Calculations on a sheet of GaSe (-0.8% biaxial strain in its plane) with HSE06@PBE yield a theoretical band gap of 3.17 eV.
With HSE06@PBE, we obtain for SrAl2HfO6 (R32) a theoretical band gap of 5.49 eV.
With DFT-r2SCAN, we obtain for Bi2AgLiO6 (R32) a theoretical band gap of 0.00 eV.
Measurements on CuAl0.5Ga0.5O2 (alloy, R-3m) find a band gap of 2.84 eV (optical absorption). With r2SCAN0, we obtain for ordered CuAl0.5Ga0.5O2 (P-3m1) a theoretical band gap of 3.68 eV.
With DFT-r2SCAN, we obtain for HfTi2MnO6 (R3) a theoretical band gap of 0.00 eV.
With DFT (LDA), we obtain for AlGa5P3As3 (Cm) a theoretical band gap of 0.88 eV.
Calculations on lutetium niobate (LuNbO4) (P-4m2) (at 16 GPa) with PW91 yield a theoretical band gap of 1.21 eV.
With DFT-PBEsol, we obtain for cubic CsPbF3 (Pm-3m) (+1.5% biaxial strain in the (001) plane) a theoretical band gap of 2.59 eV.
Experimentally, Si0.5Ge0.5 (alloy, amorphous) has an optical gap of 1.45 eV (film, hydrogenated a-Si,Ge:H, about 50 at.% Ge, glow discharge, Tauc plot). With DFT-HSE06, we obtain for SiGe (Cm) a theoretical band gap of 0.89 eV.
Calculations on a sheet of SbInSeTe2 with DFT-HSE06 yield a theoretical band gap of 0.96 eV.
As measured, unstrained CuAl (body-centered orthorhombic) has a band gap of 0 eV (metallic, no gap). Calculations on CuAl (Pm-3m) (on the lattice of NiAl) with DFT (LDA) yield a theoretical band gap of 0.00 eV.
Calculations on PbTiO3 (Amm2) (-2% biaxial strain in the (001) plane) with PBE0 yield a theoretical band gap of 4.02 eV.
Calculations on In3Ga5N8 (P3m1) with DFT-HSE06 yield a theoretical band gap of 1.27 eV.
With HSE06@PBE, we obtain for Ta2Mo2O11 (R-3m) (+2.25% uniaxial strain along [11-20]) a theoretical band gap of 4.33 eV.
As measured, unstrained BiSBr (Pnma) has a band gap of 1.95 eV (experimental value quoted from Springer Materials). With PBE+D3, we obtain for demicheleite-(Br) (bismuth sulfobromide) (biaxially strained by -3% in the (100) plane) a theoretical band gap of 1.73 eV.
With DFT (LDA), we obtain for ordered TiGa0.5Al0.5 (Cmmm) (biaxially strained by +0.75% in the (100) plane) a theoretical band gap of 0.00 eV.
With HSE06@PBE, we obtain for Zr2PbBaO6 (P4/mmm) a theoretical band gap of 4.74 eV.
With DFT-r2SCAN, we obtain for CuTa2 (P4/mmm) a theoretical band gap of 0.00 eV.
Calculations on ordered Sn0.5Ge0.5O2 (P-3m1) (biaxially strained by +2% in the (0001) plane) with DFT (LDA) yield a theoretical band gap of 1.63 eV.
Experiment gives CdS (β) a band gap of 2.5 eV (single crystal). With DFT-PBE, we obtain for cadmium sulphide (CdS) (P63mc) a theoretical band gap of 1.06 eV.
Calculations on ordered In0.25Ga0.375Al0.375N (Pm) (ordering with Pm symmetry, 60% of pairs unlike) with LAK yield a theoretical band gap of 1.81 eV.
Calculations on HgCo2Ti (Fm-3m) (constrained to the TiCo2Sn lattice) with DFT (LDA) yield a theoretical band gap of 0.00 eV.
In the lab, unstrained SnO (P4/nmm) shows a band gap of 0.7 eV (indirect, optical absorption). With SCAN, we obtain for tin monoxide (SnO) (R-3m) (constrained to the NiO lattice) a theoretical band gap of 0.00 eV.
With DFT-PBE, we obtain for LiMg6GaO8 (P4/mmm) (+2% uniaxial strain along [110]) a theoretical band gap of 2.39 eV.
Calculations on GaBP2 (P3m1) (+1% biaxial strain in the (0001) plane) with GW (G₀W₀@PBEsol) yield a theoretical band gap of 1.08 eV.
Calculations on YScInN3 (P3m1) with DFT-PBE yield a theoretical band gap of 1.20 eV.
Calculations on IrZrP2 (P4/nmm) with DFT-PBE yield a theoretical band gap of 0.00 eV.
Calculations on Ge2As2Te5 (P-3m1) (biaxially strained by +1.2% in the (0001) plane) with rev-vdW-DF2 (remark: doubtful: the gap is so narrow that the bands may be crossed or inverted) yield a theoretical band gap of 0.09 eV.
Calculations on In3Sc2YN6 (Imm2) with DFT-HSE06 yield a theoretical band gap of 1.58 eV.
Measurements on unstrained InSb (zincblende, F-43m) find a band gap of 0.18 eV (298 K). Calculations on zinc-blende indium antimonide (biaxially strained by -1.5% in the (001) plane) with DFT (LDA) yield a theoretical band gap of 0.00 eV.
As measured, unstrained Zn0.25Cd0.75O (alloy, Fm-3m) has an optical gap of 2.8 eV. Calculations on ordered Zn0.25Cd0.75O (P-43m) (uniaxial strain ∥ [001]: +2.25%) with PBEsol+D3 yield a theoretical band gap of 0.00 eV.
In the lab, unstrained TiSi (Pnma) shows a band gap of 0 eV (metallic, no gap). Calculations on FeB-type TiSi (Pnma) (+2% uniaxial strain along [010]) with DFT (LDA) yield a theoretical band gap of 0.00 eV.